## In2Ge2O7 in Fd-3m, -1.5% biaxial strain in the (111) plane
PET-OMAD-S (machine-learned potential) results
average volume per atom: 10.4 Å³ per atom
experiment: unstrained In2Ge2O7 (C2/m): volume 12.73 Å³/atom (300 K, diffraction)

## Bi6O8S in R-3, rhombohedral, at p = 10 GPa
PBEsol results
average volume per atom: 15.2 Å³ per atom

## stannite Cu2ZnGeS4
PBEsol results
average volume per atom: 18.2 Å³ per atom

## half-Heusler YNiBi, +1% isotropic strain within the (001) plane
PBEsol results
average volume per atom: 22.1 Å³ per atom

## Sc4Fe in I4/m, tetragonal, +3% strain applied along the [001] axis
PBEsol results
average volume per atom: 20.3 Å³ per atom

## Ga5N4Sb in R3m, -0.5% biaxial strain in the (0001) plane
GFN1-xTB (tight binding) results
average volume per atom: 14.8 Å³ per atom

## Ga5Al3As8 in Cm, monoclinic, at p = 8 GPa
GFN1-xTB (tight binding) results
average volume per atom: 20.9 Å³ per atom

## HfAsO4F in C2/m, monoclinic
PBEsol results
average volume per atom: 12.7 Å³ per atom

## NiOF3 in C2/m, monoclinic
rVV10 results
average volume per atom: 12.2 Å³ per atom

## ScZrP2 in R-3m, rhombohedral, +2.4% strain applied along the [0001] axis
r2SCAN results
average volume per atom: 18.8 Å³ per atom

## Sr2Ca4SeTe5 in C2/m, +1% uniaxial strain along [010]
HSE06 results
average volume per atom: 33.2 Å³ per atom

## Sc2Te3 in Fddd, orthorhombic, +1.5% isotropic strain within the (100) plane
r2SCAN results
average volume per atom: 31.1 Å³ per atom
experiment: unstrained Sc2Te3 (Fddd): volume 29.41 Å³/atom (298 K, diffraction)

## ScNi2Pt2Au in Imm2, orthorhombic
r2SCAN+rVV10 results
average volume per atom: 14.8 Å³ per atom

## CdSc2S4 in R-3m, rhombohedral
rev-vdW-DF2 results
average volume per atom: 21.0 Å³ per atom

## Hf3Ti3Ir2 in R32, rhombohedral
PBEsol results
average volume per atom: 17.0 Å³ per atom

## Ga2Al4N3P3 in Cm, -1% biaxial strain in the (100) plane
PET-OMAD-S (machine-learned potential) results
average volume per atom: 14.8 Å³ per atom

## Cd2AlIn3S8 in R-3m
MACE-MPA-0+D3(BJ) (machine-learned potential) results
average volume per atom: 21.9 Å³ per atom

## RhCo2Ir2Al5 in P4/mmm
r2SCAN results
average volume per atom: 12.6 Å³ per atom

## SiGe in P-6m2, hexagonal
HSE06 results
average volume per atom: 21.3 Å³ per atom

## GaB3N4 in Imm2
PET-MAD-S 1.6+D3(BJ) (machine-learned potential) results
average volume per atom: 10.8 Å³ per atom

## Mn3NbAg8 in P3m1, trigonal, at p = 10 GPa
MACE-MPA-0 (machine-learned potential) results
average volume per atom: 17.1 Å³ per atom

## MnFe8Ni3 in Pmmm, orthorhombic, at p = 2.5 GPa
SevenNet-l3i5 (machine-learned potential) results
average volume per atom: 11.3 Å³ per atom

## Mn3Sn2 in Pnma, orthorhombic, -0.75% isotropic strain within the (001) plane
PBEsol results
average volume per atom: 15.6 Å³ per atom

## Ag2HgGeSe4 in Pmn21, orthorhombic, +2% isotropic strain within the (001) plane
PET-OMat-S (machine-learned potential) results
average volume per atom: 28.2 Å³ per atom